[DFT-PBE] hexagonal silver cobalt oxide in P63/mmc: volume per atom = 11.2 Å³ per atom
[DFT-PBE] HfZrSe4, ultrathin sheet, -3% uniaxial strain along a shortest lattice vector: E_vac − E_CBM = 5.21 eV
[DFT-PBE] cubic barium titanium oxide, -1.6% biaxial strain in the (001) plane: strain energy = 7.225 meV atom⁻¹, avg. in-plane stress (+ = tension) = -5.436 GPa
[WC] tetragonal SrMg2N2 in P4mm, -1.5% uniaxial strain along [100]: electron effective mass m* = 0.23 m_0
[DFT-r2SCAN] SrPbZr2O6 in P4/mmm: volume per atom = 14.3 Å³ per atom
[DFT-r2SCAN] trigonal Sb2GaAs3 in P3m1, on the lattice of In2GaAs3: computed bandgap = 0.00 eV
[HSE06@PBE] indium monosulfide, ultrathin sheet, -1.5% uniaxial strain in its plane, at right angles to a shortest lattice vector: computed minimum vertical band gap = 2.589 eV
[PET-OMat-S (machine-learned potential)] monoclinic FeCo3Ni in Cm, -2.25% biaxial strain in the (001) plane: strain energy = 10.06 meV atom⁻¹, avg. in-plane stress (+ = tension) = -6.660 GPa
[PET-OMat-S (machine-learned potential)] trigonal CdHgZnSe3 in P3m1: second-order elastic constant C44 = 16.00 GPa, VRH Poisson's ratio = 0.329, polycrystalline longitudinal sound velocity = 3.382 km s⁻¹, speed of sound (shear waves, polycrystal) = 1.707 km s⁻¹, elastic Debye temperature θ_D = 187.6 K
[SevenNet-0 (machine-learned potential)] trigonal LaBiSc2O6 in P-3m1: ΔH_f = -2.93 eV atom⁻¹
[DFT-PBEsol] rhombohedral MnCo4 in R-3m (remark: doubtful): volume per atom = 10.2 Å³ per atom
[PET-OMat-S (machine-learned potential)] rhombohedral Si2CGe in R3m, +4.5% biaxial strain in the (0001) plane: volume per atom = 17.3 Å³ per atom
[DFT-PBEsol] orthorhombic HfSn2SiO8 in Pmmm, -1% biaxial strain in the (001) plane: volume per atom = 11.1 Å³ per atom
[HSE06@PBE] GeSi2 in P3m1, -1% uniaxial strain along [0001]: computed bandgap = 1.00 eV
[DFT-PBE] K2SnTe3 in Cmce, -1.5% biaxial strain in the (010) plane: strain energy = 2.014 meV atom⁻¹, avg. in-plane stress (+ = tension) = -0.517 GPa
[HSE06@PBE] orthorhombic bromine trifluoride in Cmc21, +1% uniaxial strain along [001]: computed bandgap = 3.93 eV
[PBE+D3(BJ)] hexagonal cadmium(II) bromide in P63mc: minimum optical phonon frequency ω_min at the Γ point (imaginary modes negative) = 20.31 1/cm, mean clamped-ion dielectric constant = 4.198, n_avg (long-wavelength limit, mean over directions) = 2.049, optical birefringence (extraordinary minus ordinary) = -0.173; vs lab value: CdBr2 (R-3m): refractive index 2.027 (at 589 nm, middle principal value)
[HSE06@PBE] Ag2GaAlO4 in Pc: computed bandgap = 1.99 eV
[DFT-r2SCAN] EuTiO3 in I4/mcm, +2.4% biaxial strain in the (001) plane: highest spin magnetic moment among all atomic sites = 6.618 μB, strain energy = 13.48 meV atom⁻¹, avg. in-plane stress (+ = tension) = 7.430 GPa
[DFT (LDA)] hexagonal Si3As3N in P63/m, +3% biaxial strain in the (0001) plane, other dimensions held: computed bandgap = 0.00 eV
[DFT-r2SCAN] monoclinic TaNb5C2N4 in C2/m, -1.6% biaxial strain in the (010) plane: volume per atom = 10.7 Å³ per atom
[DFT-r2SCAN] PtPdSe2S2 in P21 (remark: doubtful: it includes the strain energy of another functional's geometry): ΔH_f = -0.34 eV atom⁻¹
[DFT (LDA)] trigonal NaLi5As2 in P3m1: computed bandgap = 0.80 eV
[vdW-DF] TiTaO4 in Pmn21, on the lattice of TiVO4: net spin moment = 0.07 μB/atom
[DFT-HSE06] trigonal KLiSO in P3m1: computed bandgap = 1.89 eV
[PW91] monoclinic TiSnPt2S8 in C2/m (remark: doubtful: it includes the strain energy of another functional's geometry): ΔH_f = -0.57 eV atom⁻¹
[PET-MAD-S 1.6 (machine-learned potential)] rhombohedral Pb5C2Ge2Sn in R3m: volume per atom = 25.9 Å³ per atom
[DFT-PBEsol] orthorhombic NaH2AlCO5 in Imma, +2% uniaxial strain along [001] (remark: doubtful): electron effective mass m* = 1.53 m_0
[DFT-r2SCAN] orthorhombic VNbO4 in Cmmm: volume per atom = 11.0 Å³ per atom
[DFT-PBE] orthorhombic AuPb2Ga2 in Aea2: ΔH_f = -0.05 eV atom⁻¹
[revPBE+D3(BJ)] tetragonal RbZn4As3 in P4/mmm, -0.75% biaxial strain in the (001) plane: computed bandgap = 0.00 eV; vs lab value: unstrained RbZn4As3 (P4/mmm): band gap 0.58 eV (polycrystal, Arrhenius fit of intrinsic resistivity above 595 K)
[SevenNet-l3i5 (machine-learned potential)] TiSnS4 in Imma, at 3 GPa: volume per atom = 21.2 Å³ per atom